According to r2SCAN+rVV10, Li5GeP3 (space group C2/m) has a volume of 16.5 Å³/atom.
According to r2SCAN+rVV10, MnBiS2I (space group R3m) has a volume of 26.2 Å³/atom.
According to r2SCAN+rVV10, PtI3Cl (space group P-1) has a formation energy of -0.30 eV/atom.
According to G0W0@HSE06, rhombohedral FeF3 (space group R-3c) (start: HSE06) has a band gap by G0W0 from HSE06 of 7.97 eV, a least direct gap within one spin by G0W0 from HSE06 of 7.99 eV, a splitting of the conduction edge between the spins by G0W0 from HSE06 of 0.00 eV and a splitting of the valence edge between the spins by G0W0 from HSE06 of 0.00 eV.
At the hybrid DFT (HSE06) level, YF3 (space group P63/m) shows a formation energy of -4.32 eV/atom. Measurements on YF3 (Pnma) find a formation enthalpy of -1718.8 kJ/mol (298 K).
At the r2SCAN+rVV10 level, Ta2CCl2 (space group R-3m) shows a volume of 15.6 Å³/atom.
According to r2SCAN+U, MoMgLiF6 (space group Cm) has a density of 3.67 g/cm³.
According to DFT (r2SCAN), TiCuLa2O6 (space group P21/c) has a formation energy of -3.08 eV/atom.
At the DFT (r2SCAN) level, NaHgAs (space group P63mc) shows a volume of 22.5 Å³/atom.
At the r2SCAN+rVV10 level, CuNa3F4 (space group C2) shows a magnetic moment of 0.00 μB/atom.
At the r2SCAN+U level, V2BeO6 (space group P-1) shows a magnetic moment of 0.00 μB/atom.
At the r2SCAN+U level, HgMnZrF6 (space group F-43m) shows a formation energy of -3.11 eV/atom.
According to DFT (r2SCAN), Zn2Sr (space group P42/mmc) (no spin) has a volume of 25.2 Å³/atom. When Zn2Sr (Imma) is measured, the volume is 24.28 Å³/atom (diffraction).
At the DFT (r2SCAN) level, WC-type NbN (space group P-6m2) shows a formation energy of -1.34 eV/atom. In experiments on NbN (phase not stated), the formation enthalpy is -1.218 eV/atom (298 K).
According to DFT (r2SCAN), Re2Yb (space group P63/mmc) has a formation energy of -0.12 eV/atom.
At the r2SCAN+rVV10 level, HgSe (space group P42/n) shows a formation energy of -0.16 eV/atom. When HgSe (F-43m) is measured, the formation enthalpy is -10.4 kcal/mol, or -0.225 eV/atom (298 K).
According to r2SCAN+U+rVV10, MoFeI4Cl (space group C2/m) has a largest atomic moment of 3.61 μB, a magnetisation of 0.00 T and a lead of parallel spins over the best other order of -8 meV per magnetic atom.
At the hybrid DFT (HSE06) level, KOH·2H2O (space group P4mm) shows a theoretical least direct gap of 6.78 eV.
According to DFT (r2SCAN), Au2Li3As2 (space group R-3m) has a magnetic moment of 0.00 μB/atom.
According to r2SCAN+rVV10, InTl4Br5 (space group R-3m) has a density of 7.22 g/cm³, an energy above competing phases of 10 meV/atom and a cohesive energy of 2.85 eV/atom.
At the DFT (r2SCAN) level, Li3NiFeO5 (space group C2) shows a volume of 8.3 Å³/atom.
According to HSEsol, Nb3Li3Se2S4 (space group P-62m) has a formation energy of -1.37 eV/atom.
At the DFT (r2SCAN) level, CeMg2Si2 (space group P4/mmm) shows a volume of 21.0 Å³/atom. In experiments on it, the volume is 20.83 Å³/atom (diffraction).
At the HSE06+D3 level, WF3 (space group C2/m) shows a theoretical band gap of 3.62 eV.